First-principles data

| crystal | space group | case | theory | remark | result | expt. |
|---|---|---|---|---|---|---|
| FeCoSi | Pnma | at 2.5 GPa | HSE06 hybrid DFT | doubtful: the run may have ended in a false, metastable or unconverged electronic or spin state | density of states within about 0.4 eV of the Fermi level 0.346 states/eV per atom; spin polarisation near the Fermi level -38.45 %; largest spin moment on one atom 2.789 μB | - |
| calcium zirconium niobium oxide CaZrNb2O8 | I-4m2 | shear strain of +4.5% between the [110] and [001] directions | HSE06 hybrid DFT | - | calculated smallest direct gap 4.869 eV; median energy of the optical transitions 9.749 eV; energy relative to the unstrained cell 1.734 meV/atom; shear stress 1.038 GPa | - |
| YCo3 | R-3m | - | r2SCAN meta-GGA | - | calculated band gap 0.00 eV | - |
| C3H5NTe2 | P-1 | - | r2SCAN+rVV10 | doubtful | hole mass (harmonic mean over directions) 2.188 m_e | - |
| copper aluminum fluoride CuAlF4 | P-43m | at p = 2 GPa | r2SCAN meta-GGA | - | calculated smallest direct gap 0.973 eV | - |
| C6H2Cl2O4 | P21/c | - | r2SCAN meta-GGA | - | hole mass (harmonic mean over directions) 3.327 m_e | - |
| V3HfCN2 | Imm2 | - | DFT (PBEsol) | - | density of states within about 0.2 eV of the Fermi level 0.615 states/eV per atom | - |
| C28H14S2 | P-1 | - | HSE06+D3 | - | volume 10.5 Å³/atom | volume = 10.58 Å³/atom (297 K, diffraction) |
| Zr-Nb-Mn compound ZrNb2Mn3 | I4/mmm | - | r2SCAN meta-GGA | - | density 8.296 g/cm³; mean distance to the nearest neighbour 2.663 Å; lattice constant a 4.367 Å; lattice constant c 18.55 Å; mean distance from the Zr site to its 8 nearest neighbours 2.690 Å | - |
| indium gallium arsenide In5Ga3As8 | C2/m | - | BEEF-vdW | doubtful | density of states within about 0.4 eV of the Fermi level 0.501 states/eV per atom | - |
| FeNiCl6 | P-31m | - | rev-vdW-DF2 | doubtful | volume 21.4 Å³/atom | - |
| Sc-Co-Cu compound Sc4CoCu3 | P4/mmm | -3.6% isotropic strain within the (001) plane | r2SCAN meta-GGA | - | volume 16.1 Å³/atom | - |
| Rb3SiTe3 | C2/m | cell parameters taken from K3SiTe3 | SevenNet-0 (machine-learned potential) | - | bulk modulus 16 GPa | - |
| lanthanum copper oxide LaCuO2 | P63/mmc | - | AM05 | - | volume 17.8 Å³/atom | LaCuO2 (R-3m): volume = 18.10 Å³/atom (diffraction) |
| Mn-Ru-Ga compound MnRu3Ga4 | P4/mmm | - | AM05 | - | magnetic moment 0.31 μB/atom | - |
| Ce-Y-In compound CeY2In3 | P4/mmm | - | HISS | - | magnetic moment 0.16 μB/atom | - |